First-principles data

Formula & Symmetry & System & Functional & Remark & Mean atomic volume [Å^3/atom] & expt. \\
\hline
rhombohedral Ti2Al3Pt3 & R-3m & 2 + 2 superlattice & HSEsol & - & 14.8 & - \\
hexagonal ZnCrN2 & P63mc & - & WC & - & 9.1 & - \\
orthorhombic MoP & Pnma & - & PET-OMAD-S (machine-learned potential) & - & 14.2 & MoP (P-6m2): volume 14.35 Å³/atom (diffraction) \\
trigonal Ir3Si2 & P-3m1 & - & PET-OMat-S (machine-learned potential) & - & 14.5 & - \\
cubic TmPdSb & F-43m & - & DFT-PBEsol & - & 23.0 & - \\
trigonal Hg3ZnSeSTe2 & P3m1 & 1 + 1 superlattice & MACE-MPA-0+D3(BJ) (machine-learned potential) & - & 29.8 & - \\
Mo2Ni3Pt3 & R-3m & 2 + 2 superlattice & DFT-PBEsol & - & 13.4 & - \\
tetragonal TaSbRh6 & P4/mmm & 2 + 2 superlattice & DFT-HSE06 & - & 14.6 & - \\
orthorhombic CdRu2P & Cmcm & - & DFT-PBEsol & - & 15.0 & - \\
monoclinic La2Y2PTeSe2 & P2/m & 2 + 2 superlattice & DFT-r2SCAN & - & 27.3 & - \\
orthorhombic YGe3 & Cmcm & - & MACE-MPA-0 (machine-learned potential) & - & 21.1 & - \\
CaMnO2 & P4/mmm & 1 + 1 superlattice & DFT-PBEsol & not the ground state & 12.1 & - \\
trigonal Nb4Co6SiGe & P-3m1 & 1 + 1 superlattice & DFT-r2SCAN & - & 12.7 & - \\
monoclinic Zr2MoWSe8 & Pm & 1 + 1 superlattice & GFN1-xTB (tight binding) & doubtful: it relaxed to a cell whose proportions differ from the given one's by over 8% & 21.4 & - \\
tetragonal TiRh4ZnCdAl & P4/mmm & 3 + 3 superlattice & DFT-r2SCAN & - & 14.3 & - \\
monoclinic SrCaCo4Ga4 & P2/c & 2 + 2 superlattice & DFT-HSE06 & - & 17.5 & - \\
Fe2Co4ZnSi & P4/mmm & 1 + 1 superlattice & DFT-r2SCAN & - & 11.0 & - \\
Sr2AlInSn3 & Cm & 1 + 1 superlattice & DFT-PBEsol & - & 28.1 & - \\
tetragonal Mn2C & I4/mcm & - & PET-OMat-S (machine-learned potential) & - & 8.6 & - \\
BaSrCoGe & Pm & 1 + 1 superlattice & PET-OMat-S (machine-learned potential) & - & 33.6 & - \\
inverse perovskite Sc3InN & - & - & MACE-MPA-0 (machine-learned potential) & - & 17.9 & volume 17.60 Å³/atom (diffraction) \\
orthorhombic TaTiW2 & Pmma & 2 + 2 superlattice & DFT-PBEsol & - & 16.1 & - \\
cubic TmCd3 & Pm-3m & - & DFT-PBEsol & - & 23.3 & TmCd3 (Cmcm): volume 22.60 Å³/atom (diffraction) \\
tetragonal Ir2PtNi & I-4m2 & - & PET-OMat-S (machine-learned potential) & - & 13.9 & - \\